Computed values

InGaAl2P4 (Pmm2), neutral In-on-Ga antisite (In_Ga), 64-atom cell by GW (G0W0 from PBE) => calculated widest gap near the Fermi level 1.853 eV, calculated gap between filled and empty levels 1.853 eV
BaPdSn3 (I4mm) by DFT-PBEsol => formation energy -0.7 eV per atom
austenite (elemental iron), substitutional Ge impurity (Ge_Fe), 1 in 27 by DFT-r2SCAN => substitution energy -0.4 eV
Ba2GeO2S2 (P2_1/m), (010)-oriented surface, 12.2 Å film by DFT-PBEsol => ionization potential 5.7 eV
TiGeO4 (I-4m2) by DFT-PBEsol => volume 11 Å³ per atom
HP-Bi2O3 (P31c), Si substituting for Bi (3-fold site), 1 in 16 by DFT-PBEsol (remark: doubtful) => net spin moment of the cell 0.218 μB, largest spin moment on one atom 0.008 μB
CsScHgF6 (P312), neutral H in an interstitial position (H_i), 27-atom cell by GW (G0W0 from r2SCAN) (remark: doubtful) => calculated widest gap near the Fermi level 3.406 eV
Zr2Ti3NbN6 (Pm), neutral Zr-on-Ti antisite (Zr_Ti) (site 2 of 3), 24-atom cell, from the pure elements by DFT-PBEsol => formation energy 0.2 eV
blue gold (AuIn2), Ru incorporated on the In sublattice (Ru_In), 12.5% Ru by DFT-HSE06 (remark: doubtful) => net spin moment of the cell 2.059 μB
La3Co3Sb (P6_3/m) by DFT-r2SCAN (remark: doubtful) => lowest optical phonon at the zone centre (negative if imaginary) -234.3 cm⁻¹
InGa4Bi (P6/mmm) by PET-OMat-S (machine-learned potential) (remark: doubtful: it relaxed to a cell whose proportions differ from the given one's by over 8%; without LO-TO splitting) => highest zone-center phonon frequency 116 cm⁻¹
UNi4Zn (F-43m), neutral Zn vacancy defect (Vac_Zn), 24-atom cell, from the pure elements by DFT-HSE06 (remark: doubtful: it includes the strain energy of another functional's geometry) => formation energy 1.6 eV
NbNiCuAl (F-43m), neutral Ni vacancy, 32-atom cell, from the pure elements by DFT-r2SCAN => formation energy 1.6 eV
Ge2SSe (P2_1/c) by DFT-HSE06 => calculated smallest direct gap 1.594 eV, hole mass (harmonic mean over directions) 0.382 m_e [experiment: Ge2SSe (alloy, Pnma): smallest direct gap = 1.38 eV (polarised absorption and photoreflectance)]
YScIr (P-62m), (10-10)-oriented surface, 12.2 Å film by r2SCAN+SOC => surface energy 1.2 J/m²
Au6AgIn2, (100) slab, about 9 Å thick, with Cu for the outermost In by DFT-PBEsol => work function 4.9 eV
β-MoSi2 (P6222) by DFT-r2SCAN => lattice constant a 4.587 Å, lattice constant c 6.579 Å, density 6.320 g/cm³, mean distance to the nearest neighbour 2.556 Å, mean distance from Si to its 10 nearest neighbours 2.613 Å [experiment: a = 4.602, c = 6.57 Å (powder XRD), density = 6.32 g/cm³ (β, CrSi2 type)]
Ti6PtNiSi8 (Pm), neutral Pt-on-Si antisite (Pt_Si) (site 4 of 8), 32-atom cell by DFT (LDA) => density of states within about 0.4 eV of the Fermi level 0.648 states/eV per atom
Rb2NiCl5 (I4mm), (100) surface, 14.1 Å film by DFT-PBEsol => electron affinity 5.8 eV
LaFAt2 (R3m) by DD-r2SCANH => calculated widest gap near the Fermi level 3.756 eV, calculated gap between filled and empty levels 3.756 eV
Ta2IrAl3 (P6_3/mmc) by MACE-MPA-0 (machine-learned potential) => volume 16 Å³ per atom
Pt5GaP (P4/mmm), Cd substituting for Ga, 1 in 4 by r2SCAN+SOC => density of states within about 0.4 eV of the Fermi level 0.250 states/eV per atom
AgCd2InS4 (I-42m), Al incorporated on the In sublattice (Al_In), 1 in 5 by DFT (LDA) (remark: doubtful: it includes the strain energy of another functional's geometry) => substitution energy -1.4 eV
VTaO4 (P2/c), neutral O vacancy defect (Va_O) (next to 1 Ta and 2 V), 24-atom cell, from the pure elements by r2SCAN+D3(BJ)-ATM (remark: doubtful: it includes the strain energy of another functional's geometry) => formation energy 6.5 eV
BeZn2Te3 (P3m1) by MACE-MPA-0 (machine-learned potential) => formation energy -0.4 eV per atom
RhNi3 (P6_3/mmc), (0001)-oriented surface, 4.1 Å film by DFT-r2SCAN => density of states within about 0.2 eV of the Fermi level 1.087 states/eV per atom, spin polarisation near the Fermi level -71.45 %, largest spin moment on one atom 0.981 μB
CsScCdBr6 (P312), (11-20)-oriented surface, 7.0 Å film by HISS => calculated band gap 5.2 eV
Ga7AlTe2Se6 (P3m1), In incorporated on the Ga sublattice (In_Ga) (site 3 of 7), 1 in 28 by r2SCAN+D3(BJ)-ATM => substitution energy 0.1 eV
Sc5GeS5 (C2/m) by DFT-HSE06 => calculated band gap 0.0 eV
Sc3SbTe2 (C2/c) by MGGAC => density of states within about 0.4 eV of the Fermi level 0.607 states/eV per atom
PtPd8Sn2 (Immm) by DFT-r2SCAN => volume 16 Å³ per atom
AuAl (Pnma), (100) surface, 9.3 Å film by DFT-PBEsol => work function 4.3 eV